DFT results

hybrid DFT (HSE06) run on P (Pmna) finished: calculated least direct gap = 0.35 eV, calculated band gap with spin-orbit coupling = 0.33 eV, calculated least direct gap with spin-orbit coupling = 0.35 eV [lab value: P (A17, Cmce): band gap = 0.3 eV; P (black phosphorus (orthorhombic), Cmce): band gap = 0.33 eV (4.4 K, scanning tunneling spectroscopy)]
hybrid DFT (HSE06) run on CuCd(AsO4)(OH) (Pnma) finished: calculated least direct gap = 3.42 eV
DFT (r2SCAN) run on LiTmSiO4 (Pnma) (remark: 4f levels left out) finished: calculated least direct gap = 5.65 eV
hybrid DFT (HSE06) run on ZnScInTe3 (P2_1/m) finished: calculated least direct gap = 1.35 eV, calculated band gap with spin-orbit coupling = 0.76 eV, calculated least direct gap with spin-orbit coupling = 1.27 eV